DFT results

crystal & space group & system & method & remark & result & experiment \\
\hline
tetragonal Sr$_2$TiRuO$_6$ & No. 123 & -2.25% biaxial strain in the (001) plane & PBEsol & - & average volume per atom 11.5 A^3/atom & - \\
monoclinic LuScSi$_2$O$_7$ & No. 5 & +1.5% biaxial strain in the (001) plane & PBEsol & - & unit-cell edge length a 6.694 Å; length of lattice vector b 8.746 Å; length of lattice vector c 4.636 Å; ρ$_{calc}$ 4.865 g/cm³; nearest-neighbor distance averaged over all atoms 1.731 Å; shortest Si nearest-neighbour distance 1.637 Å & - \\
orthorhombic GaIn$_3$Sb$_4$ & No. 38 & +1.2% uniaxial strain along [010] & r2SCAN & - & average volume per atom 33.8 A^3/atom & - \\
zircon-type LuVO$_4$ & No. 141 & - & PBE & - & calculated E$_{gap}$ 2.84 eV & band gap = 3.87 eV (luminescence excitation spectra) \\
monoclinic Hf$_2$TiIrSi$_4$ & No. 6 & - & r2SCAN & - & shortest Ti nearest-neighbour distance 2.598 Å; distance from Ti to its farthest first-shell neighbor 2.811 Å & - \\
rhombohedral CdZn$_7$Te$_8$ & No. 160 & -1% biaxial strain in the (0001) plane & bond-order (force field) & - & average volume per atom 27.8 A^3/atom & - \\
trigonal Cd$_5$HgSe$_6$ & No. 156 & - & PET-OMat-S (machine-learned potential) & without LO-TO splitting & maximum zone-center phonon frequency (no LO-TO splitting) 183 1/cm & - \\
tetragonal Pb$_3$STe$_2$ & No. 139 & +1.6% biaxial strain in the (001) plane, other dimensions held & LDA & - & electron effective mass 0.15 m_e & - \\
orthorhombic MnFeCo$_2$Ni$_4$ & No. 25 & +1.5% biaxial strain in the (001) plane & PBEsol & - & distance from Ni to its farthest first-shell neighbor 2.501 Å; (001) out-of-plane strain -1.673 % & - \\
TlCaCl3 & Pm-3m & - & LDA & - & bulk modulus 35 GPa & - \\
tetragonal In$_4$Ga$_3$AlN$_8$ & No. 81 & +3% biaxial strain in the (001) plane & GFN1-xTB (tight binding) & - & ΔE vs. the undeformed cell 9.093 meV atom⁻¹; average of the two in-plane principal stresses (tension taken as positive) 3.246 GPa & - \\
hexagonal TiMn$_6$Al$_3$As$_3$ & No. 187 & - & PBEsol & - & ρ$_{calc}$ 6.453 g/cm³; nearest-neighbor distance averaged over all atoms 2.505 Å; unit-cell edge length a 4.966 Å; length of lattice vector c 8.231 Å; mean bond length between the Ti site and its 20 nearest neighbours 3.038 Å & - \\